Simulation summary

Crystal	Space group	System	Theory	Result	experiment
As4Te3	R-3m	+2.4% biaxial strain in the (0001) plane	SCAN+rVV10	density of states within about 0.2 eV of the Fermi level 0.145 states/eV per atom; energy relative to the unstrained cell 9.623 meV/atom; mean in-plane stress, positive in tension 2.521 GPa	-
PdSi4Zr4	C2/m	-	r2SCAN	density of states within about 0.2 eV of the Fermi level 0.520 states/eV per atom	-
CuNiRu	Imm2	+1.6% uniaxial strain along [010]	r2SCAN	density of states within about 0.2 eV of the Fermi level 1.424 states/eV per atom; mean Fermi velocity 2.126 10⁵ m/s; energy relative to the unstrained cell 1.058 meV/atom; uniaxial stress, positive in tension 1.787 GPa	-
CoHf3Ni2Si3	P3m1	+4.5% uniaxial strain along [0001], other dimensions held	PBEsol	density of states within about 0.2 eV of the Fermi level 0.665 states/eV per atom; energy relative to the unstrained cell 19.73 meV/atom; uniaxial stress, positive in tension 8.272 GPa	-
ZrNiAuSi2	I-4m2	-	PBEsol	density of states within about 0.2 eV of the Fermi level 0.358 states/eV per atom; shear modulus (Hill average) 64.91 GPa; Young's modulus (Hill average) 172.9 GPa; elastic constant C11 229.1 GPa; elastic constant C12 123.6 GPa; elastic constant C13 143.6 GPa	-
Co2Cu2Ti3	I4/mmm	at 12 GPa	AM05	density of states within about 0.2 eV of the Fermi level 0.853 states/eV per atom; largest spin moment on one atom 0.002 μB	-
BiPd4SbSn2	I-4m2	on the lattice of Au4Sn2BiSb	PBEsol	density of states within about 0.2 eV of the Fermi level 0.544 states/eV per atom	-
AgSbTe2	Cmmm	on the lattice of AuSbTe2	PBEsol	density of states within about 0.2 eV of the Fermi level 0.408 states/eV per atom; shear modulus (Hill average) 22.01 GPa; Young's modulus (Hill average) 59.72 GPa; Poisson's ratio (Hill average) 0.357; longitudinal speed of sound in a polycrystal 3.582 km/s; transverse speed of sound in a polycrystal 1.690 km/s	unstrained AgSbTe2 (alloy, Fm-3m): longitudinal speed of sound = 2.758 km/s (97% dense, ultrasonic pulse-echo), transverse speed of sound = 1.629 km/s (97% dense, ultrasonic pulse-echo)